Simulation summary

[r²SCAN+D3(BJ)] BiTeCl (P6_3mc), (0001) biaxial strain, ε = -0.8%: E_strain = 1.014 meV/atom, average in-plane normal stress (+ tensile, − compressive) = -0.479 GPa
[DFT-PBEsol] tetragonal ZrO2, uniaxial strain ε = +1.2% along [001]: lowest zone-center optical phonon frequency (negative if imaginary) = 106.8 1/cm
[DFT-r2SCAN] Pb2Si3 (C2/m): mean atomic volume = 27.0 Å³/atom
[DFT-PBE] PdMg (Pm-3m), lattice parameters set to PdAl values: DOS within ~0.2 eV of E_F = 0.435 states/eV per atom, Fermi-surface average of v_F = 7.836 10⁵ m/s
[Stillinger-Weber (force field)] Cd2SeTe (P3m1), -1.5% biaxial strain in the (11-20) plane: lowest zone-center optical phonon frequency (negative if imaginary) = 62.60 1/cm
[LAK] NbTiO4 (P4/mmm): net magnetic moment μ = 0.17 Bohr magnetons per atom
[GFN1-xTB (tight binding)] ordered Si0.5Ge0.5 (P2_1/m), (001) biaxial strain, ε = -2.4%: mean atomic volume = 22.5 Å³/atom
[DFT-r2SCAN] Li3Mn5Tl4O12 (C2/m): net magnetic moment μ = 0.20 Bohr magnetons per atom
[rev-vdW-DF2] Ga2Ge2Se2S3 (P3m1): mean atomic volume = 20.5 Å³/atom
[rigid-ion Morse (force field)] alpha-quartz SiO2 (P3_121): mean atomic volume = 12.7 Å³/atom; vs expt.: volume 12.56 Å³/atom (diffraction)
[DFT-PBEsol] Zn7S6Se (Imm2): mean atomic volume = 19.7 Å³/atom
[DFT-PBEsol] InAl3C3 (P-6m2): mean atomic volume = 13.5 Å³/atom
[DFT-PBEsol] HfGeO4 (I4_1/a), lattice parameters set to HfZrO4 values: theoretical band-gap energy = 3.43 eV
[DFT-PBEsol] SmLa (P4/mmm): net magnetic moment μ = 3.21 Bohr magnetons per atom
[PET-OMAD-S (machine-learned potential)] Ba2ZrTiO6 (P4/mmm), P = 4 GPa: mean atomic volume = 13.3 Å³/atom
[DFT-PBEsol] PdNi3Si4 (Pm): DOS within ~0.2 eV of E_F = 0.311 states/eV per atom